- orthorhombic tricopper germanide, ε_[010] = +1.6%, uniaxial: r2SCAN lattice constant a 4.161 Å, cell parameter along the b axis 5.322 Å, lattice parameter c 4.497 Å, mass density 8.781 g cm⁻³, mean NN distance 2.566 Å, minimum first-shell distance around Ge 2.564 Å [experimental value: Cu3Ge (Pmmn): a = 4.2 Å (on the paper's own axes)]
- scandium monotelluride (P6_3/mmc): r2SCAN lattice constant a 4.136 Å, lattice parameter c 13.77 Å, mass density 5.618 g cm⁻³, mean NN distance 2.923 Å [experimental value: a = 4.097, c = 13.602 Å (293 K, diffraction); ScTe (hexagonal, P63/mmc): density 5.65 g/cm³ (298 K)]